DFT results

| Crystal | Space group | Case | Functional | Remark | Result | measured |
|---|---|---|---|---|---|---|
| O$_6$ScY$_3$ | R$\bar{3}$, #148 | - | r²SCAN | - | lattice parameter a 9.451 angstrom; lattice constant c 10.97 angstrom; D$_{calc}$ 4.787 g cm⁻³; average distance from each atom to its closest neighbor 2.154 angstrom | - |
| CsHgInCl6 | P312 | - | r²SCAN | - | enthalpy of formation -1.39 eV/atom | - |
| Al$_4$CoCu$_3$Ta$_4$ | Amm2, #38 | - | r²SCAN | - | enthalpy of formation -0.28 eV/atom | - |
| AuRh$_2$Y$_3$ | P4/mmm, #123 | - | HSE06 | - | calculated bandgap 0.00 eV | - |
| AgScSe$_4$Zr | Imma, #74 | - | vdW-DF-cx | doubtful: it includes the strain energy of another functional's geometry | enthalpy of formation -1.24 eV/atom | - |
| ordered Mg$_{0.5}$Zn$_{0.5}$Se | P3m1, #156 | +3% uniaxial strain parallel to [0001] | r²SCAN | - | calculated bandgap 2.13 eV | - |
| Kr | Im$\bar{3}$m, #229 | - | r2SCAN+D3(BJ) | - | electron effective mass 0.48 m₀ | Kr (solid, Fm-3m): electron mass = 0.5 m_e (from Wannier series of methyl iodide impurity, impurity absorption spectra) |
| BiO$_4$V | Cmcm, #63 | - | r²SCAN | - | mean atomic volume 16.0 Å³ per atom | BiO4V (Pbcn): volume = 13.46 Å³/atom (diffraction) |